{"formula": "GaAlSb2", "sg": "No. 115", "case": "at 2 gigapascals", "xc": "HSE06@PBE", "theoretical band gap Eg [eV]": 0.98}
{"formula": "TaMo", "sg": "Cmmm", "xc": "rVV10", "theoretical band gap Eg [eV]": 0.00}
{"formula": "MgZnGa4O8", "sg": "No. 216", "case": "lattice parameters set to MgZnAl4O8 values", "experimental value": "unstrained Zn0.5Mg0.5Ga2O4 (alloy, spinel, Fd-3m): band gap 4.75 eV (single crystal)", "xc": "PBE", "theoretical band gap Eg [eV]": 3.38}
{"formula": "cubic perovskite CsPbBr3", "case": "under +1.5% shear between [001] and [110]", "xc": "PBE+SOC", "theoretical band gap Eg [eV]": 0.63}
{"formula": "InAu2Sb3", "sg": "Imm2", "xc": "PBEsol", "theoretical band gap Eg [eV]": 0.00}
{"formula": "cubic BN", "experimental value": "band gap 6.4 eV (zincblende, 300 K, indirect)", "xc": "HSE06@PBE", "theoretical band gap Eg [eV]": 5.86}
{"formula": "cinnabar-type CdTe", "sg": "P3221", "experimental value": "CdTe (phase not stated): band gap 1.44 eV (300 K, direct; zincblende and wurtzite not distinguished)", "xc": "PBE+D3", "theoretical band gap Eg [eV]": 0.00}
{"formula": "GeScInTe4", "sg": "R3m", "xc": "rev-vdW-DF2", "theoretical band gap Eg [eV]": 0.00}
{"formula": "HfSiO4", "sg": "No. 65", "experimental value": "HfSiO4 (amorphous): band gap 6.0 eV", "xc": "PBE0@PBE", "theoretical band gap Eg [eV]": 4.51}
{"formula": "alpha-GeTe", "sg": "R3m", "case": "-1.6% biaxial strain in the (0001) plane", "experimental value": "unstrained GeTe (R3m): optical gap 0.8 eV (crystalline, approximate absorption edge, probably Burstein-shifted above the true gap)", "xc": "PBEsol", "theoretical band gap Eg [eV]": 0.20}
{"formula": "BaCaF2Br2", "sg": "R3m", "xc": "PBEsol0", "theoretical band gap Eg [eV]": 6.65}
{"formula": "InGa2AlO6", "sg": "No. 8", "case": "+2% strain applied along the [010] axis", "xc": "r2SCAN", "theoretical band gap Eg [eV]": 2.87}
{"formula": "SnGeO2", "sg": "No. 129", "case": "+3% biaxial strain parallel to (001)", "xc": "r²SCAN+rVV10", "theoretical band gap Eg [eV]": 1.21}
{"formula": "CoNiGeSi", "sg": "No. 25", "case": "uniaxially strained by +2.4% along [001], zero transverse strain", "xc": "WC", "theoretical band gap Eg [eV]": 0.00}
{"formula": "layered hexagonal AlN", "sg": "No. 194", "case": "+1.2% strain applied along the [0001] axis", "experimental value": "unstrained AlN (phase not stated): band gap 6.2 eV (298 K, second group's measurement, ±0.1 eV, optical absorption)", "xc": "B3LYP", "theoretical band gap Eg [eV]": 5.08}
{"formula": "AuBiAsI", "sg": "R3m", "xc": "HSE06@PBE", "theoretical band gap Eg [eV]": 0.51}
{"formula": "LaInGa", "sg": "No. 187", "case": "-1.5% biaxial strain parallel to (10-10)", "xc": "PBE+D4", "theoretical band gap Eg [eV]": 0.00}
{"formula": "LiNbO2S", "sg": "No. 9", "case": "+0.75% biaxial strain parallel to (001)", "xc": "PBE", "theoretical band gap Eg [eV]": 0.67}
{"formula": "Ga4Al2P3Sb3", "sg": "No. 25", "xc": "HSE06", "remark": "doubtful: the step to a band edge, which was taken from another method's bands, may not hold here", "theoretical band gap Eg [eV]": 0.94}
{"formula": "W3MoS7Se", "sg": "P3m1", "case": "-1.5% uniaxial strain along [1-100]", "xc": "PBE", "theoretical band gap Eg [eV]": 0.71}
{"formula": "HfMoN2", "sg": "P-3m1", "case": "P-3m1 order with 8% unlike pairs", "xc": "r2SCAN", "theoretical band gap Eg [eV]": 0.00}
{"formula": "MoSSe", "sg": "P-3m1", "experimental value": "MoSSe (P3m1): optical gap 1.68 eV (film, 1 layer, photoluminescence)", "xc": "PBE", "theoretical band gap Eg [eV]": 0.60}
{"formula": "LaAgZn", "sg": "P-6m2", "case": "-1% uniaxial strain along [11-20]", "xc": "revPBE+D3(BJ)", "theoretical band gap Eg [eV]": 0.00}
{"formula": "Ga2LuAlO6", "sg": "R3", "case": "+2% uniaxial strain along [0001], other dimensions held", "xc": "r2SCAN", "theoretical band gap Eg [eV]": 3.84}